First-principles data

- GaS₂ in P1̄, No. 2, 2D slab, 1-layer slab: HISS calculated energy band gap 2.77 eV
- Al₆Sr₄O₁₂S in I4̄3m, No. 217: GW (G₀W₀@r2SCAN) calculated largest eigenvalue gap in the neighborhood of the Fermi level 5.667 eV, calculated HOMO-LUMO energy gap ΔEHL 5.667 eV
- Pt₂SnVSe₈ in C2/m, No. 12, 2D slab, 1-layer slab: r2SCAN+rVV10 (remark: doubtful: it includes the strain energy of another functional's geometry) E_f -0.39 eV atom⁻¹
- HfPd₅CoGe₄ in Amm2, No. 38: PET-OMat-S (machine-learned potential) bulk modulus 146 GPa
- Zn₂PdTi in F4̄3m, No. 216, (1 1 0) face, 10.8 Å thick: DFT (r2SCAN) mean nearest-neighbour (NN) spacing 2.604 Å, film thickness t from the outermost nuclear positions 9.008 Å, shortest interatomic contact 2.541 Å
- Mg₂SiTe₄ in I4̄2m, No. 121, Si(Te)⁰, 56-atom cell, μi = μi(pure element): DFT (r2SCAN) defect formation enthalpy ΔHf 2.77 eV
- ZrSc₂N₃, (001) thin film, roughly 10 Å in thickness, a {110} face of the cubic parent, outermost scandium substituted with indium: hybrid DFT (HSE06) (remark: doubtful) work function 4.53 eV
- ZnRhCa in Pnma, No. 62: hybrid DFT (HSE06) electronic DOS in a window of about ±0.4 eV centered on the Fermi energy 0.329 states/eV per atom
- Cu₆Mg₆Ca in P6/mmm, No. 191, Ca(Mg)⁰ (12-fold site), 39-atom cell, μi = μi(pure element): GAM (remark: doubtful: it includes the strain energy of another functional's geometry) defect formation enthalpy ΔHf 1.63 eV
- RhLaSi₂ in Cmcm, No. 63, (0 0 1) face, 4.2 Å thick: DFT-PBEsol electronic DOS in a window of about ±0.2 eV centered on the Fermi energy 0.889 states/eV per atom
- Ba5SSe4 in Immm: DFT (r2SCAN) atomic volume 36.0 Å^3/atom
- Fe5Ni4 in I4/mmm, Mn substituting for Fe (next to 4 Fe and 8 Ni), 1 in 15: DFT (r2SCAN) substitutional energy 0.19 eV
- Zn₂RhBa in R3m, No. 160: hybrid DFT (HSE06) electronic DOS in a window of about ±0.4 eV centered on the Fermi energy 0.415 states/eV per atom
- Al₂MgBaSi in Imm2, No. 44, v(Ba)⁰, 25-site supercell: hybrid DFT (HSE06) electronic DOS in a window of about ±0.4 eV centered on the Fermi energy 0.238 states/eV per atom
- Ba8ZnHg3As2P6 in P1: SevenNet-0 (machine-learned potential) (remark: doubtful: it relaxed to a cell whose proportions differ from the given one's by over 8%) Hill-averaged shear modulus GH 14.19 GPa, Hill Young's modulus EH 37.18 GPa, maximum zone-centre vibrational frequency of the computational cell 252.0 cm⁻¹, excess enthalpy over a mechanical mixture of P1 Ba₄Hg₂AsP₃ and P1 Ba₄Zn₂AsP₃ 0.119 meV per atom, Hill-averaged Poisson ratio 0.310, aggregate compressional wave velocity VP 3.100 km s⁻¹
- barium indium oxide in P4/mmm, No. 123, Cd(In), 1-in-8 replacement: PBEsol0 (remark: doubtful) calculated largest eigenvalue gap in the neighborhood of the Fermi level 0.978 eV, net spin magnetic moment per cell 0.000 μB, largest single-site spin moment (m_max) 0.000 μB; vs observed: Ba2In2O5 (Ima2): optical gap 2.94 eV (at an unstated temperature, by diffuse reflectance spectroscopy, on a polycrystal)
- CdFrCl₃ in Pm3̄m, No. 221, Cdᵢ⁰, 40-atom cell, μi = μi(pure element): r2SCAN+D3(BJ) (remark: doubtful) defect formation enthalpy ΔHf 3.60 eV
- K₄Na₂AsBi in P6̄m2, No. 187, S(As), 1-in-4 replacement: hybrid DFT (HSE06) (remark: doubtful) net spin magnetic moment per cell 1 μB
- ThCaI₆ in C2/m, No. 12, 2D slab, 2L: HISS+SOC CBM depth below vacuum 3.48 eV
- BiCa₂S in R3̄m, No. 166, (112̄0) face, 4.0 Å thick: PET-OMat-S (machine-learned potential) specific surface energy 0.54 J m-2
- Sn₂Ni₂Sr₂N in C2/m, No. 12, (0 1 0) face, 4.2 Å thick: DFT (r2SCAN) electronic DOS in a window of about ±0.2 eV centered on the Fermi energy 0.653 states/eV per atom
- Tl2Cr2PbO8 in R-3m, Sn substituting for Cr, 1 in 4: MS-B86bl calculated largest eigenvalue gap in the neighborhood of the Fermi level 1.235 eV, calculated HOMO-LUMO energy gap ΔEHL 1.235 eV
- In₂Ba₃As₃P in Cm, No. 8: DFT (r2SCAN) average As nearest-neighbor distance 2.648 Å, average P nearest-neighbor distance 2.676 Å
- OsRuSrO₆ in P312, No. 149, (112̄0) face, 10.5 Å thick: DFT-PBEsol (remark: doubtful) largest single-site spin moment (m_max) 0.588 μB